cobalt iodide (CoI₃) (C2/m, #12), 2D form, layer count 2 by r2SCAN+rVV10 → CBM depth below vacuum 4.7 eV
Sc5Co4Cu (P4/mmm) by r2SCAN+rVV10 → heat of formation -0.3 eV atom⁻¹
W4C3Si (P63/mmc), N substituting for C (site 1 of 2), 16.7% N by r2SCAN → lattice constant a 3.081 Å, c 22.44 Å, mean distance between the dopant and its 6 nearest neighbours 2.261 Å, relative change in mean atomic volume -0.364 %
strontium chromium fluoride (SrCrF₆) (R-3m, #166) by PBEsol → average volume per atom 12 Å^3/atom [experiment: volume = 12.52 Å³/atom (diffraction)]
MAX-phase CGaTa₂, aluminum-for-tantalum substitution, site fraction 1/16 by r2SCAN → N(E) within ~0.4 eV of EF 0.321 states/eV per atom
calcium rhodium palladium nitride (Ca₂RhPdN) (P4/mmm, #123), neutral palladium antisite on the calcium site, supercell of 40 atoms by HISS → N(E) within ~0.4 eV of EF 0.312 states/eV per atom
Pd-Al compound PdAl₅ (I4/mcm, #140) by PBEsol → N(E) within ~0.4 eV of EF 0.276 states/eV per atom
strontium cobalt rhenium oxide (Sr₂CoReO₆) (P2₁/c, #14) by r2SCAN (remark: not the ground state) → lattice constant a 5.591 Å, unit-cell edge length b 5.562 Å, c 9.632 Å, density 7.026 g/cm^3, ⟨dNN⟩ 2.052 Å, interaxial angle β in the conventional cell 125.4 °
gold oxide (AuO) (I4₁/a, #88) by r2SCAN → average volume per atom 14 Å^3/atom
SbSc₂Te(11-20) (P6₃/mmc, #194), slab thickness = 6.1 Å by HSE12s → WF 3.8 eV
Ga2SeS (Cm), sheet, 2 layers by TASK (remark: doubtful) → CBM depth below vacuum 3.0 eV
ordered Cd₀.₅Zn₀.₅S (P-4m2, #115), neutral interstitial oxygen atom, supercell of 32 atoms by evGW@r2SCAN → theoretical maximum bandgap in the neighbourhood of the Fermi energy 2.442 eV, theoretical gap between the highest occupied and lowest unoccupied levels 2.442 eV
Ge₂NbSi₄W₂(110) (I4mm, #107), slab thickness = 6.9 Å by HISS → theoretical bandgap 0.0 eV
CMn₃Si (I4/mcm, #140) by r2SCAN → net spin moment 1.4 μB per atom
Sc-Mn-Pd compound Sc₂MnPd₉ (P4/mmm, #123) by PBEsol+DMFT → largest long-lived d-shell local moment in the paramagnetic state 4.105 μB, largest equal-time local magnetic moment of any d shell 4.181 μB
AgBaBiSSe₂ (Cmcm, #63) by r2SCAN → average volume per atom 27 Å^3/atom
B2 ruthenium aluminide, arsenic-for-ruthenium substitution, 6.25% As substitution by r2SCAN → N(E) within ~0.4 eV of EF 0.565 states/eV per atom
lanthanum zinc platinum oxide (La₂ZnPtO₆) (P2₁/c, #14), (010) facet, slab thickness = 8.6 Å by MACE-MPA-0+D3(BJ) (machine-learned potential) → γ_surf 1.5 J/m²
Nb3SeS (Cmcm) by rev-vdW-DF2 → N(E) within ~0.4 eV of EF 0.545 states/eV per atom
Ti-Pd-Sn compound Ti₆PdSn (Pm-3, #200), neutral titanium antisite on the tin site, 32-atom supercell, elemental reference states by PBEsol → formation energy 1.7 eV
niobium nitride (Nb₄N₅) (I4/m, #87), tin-for-niobium substitution, site fraction 1/16 by mBEEF → N(E) within ~0.4 eV of EF 0.201 states/eV per atom
CoAuAgSn2 (P3m1), (11-20) surface, 8.7 Å film by PBEsol → net spin moment 0.0 μB per atom
zirconium platinum silicide (Zr₂Pt₃Si₄) (Cmce, #64), (110) facet, slab thickness = 5.1 Å by r2SCAN → WF 4.5 eV
BrCl₂IMn₂ (Cm, #8), indium-for-manganese substitution (next to 3 Br and 3 Cl), site fraction 1/8 by LDA (remark: doubtful: the moment doesn't fit the electron count, so bands are partly filled on this k-mesh) → net μ_spin per cell 4.664 μB, maximum atom-resolved spin moment 4.307 μB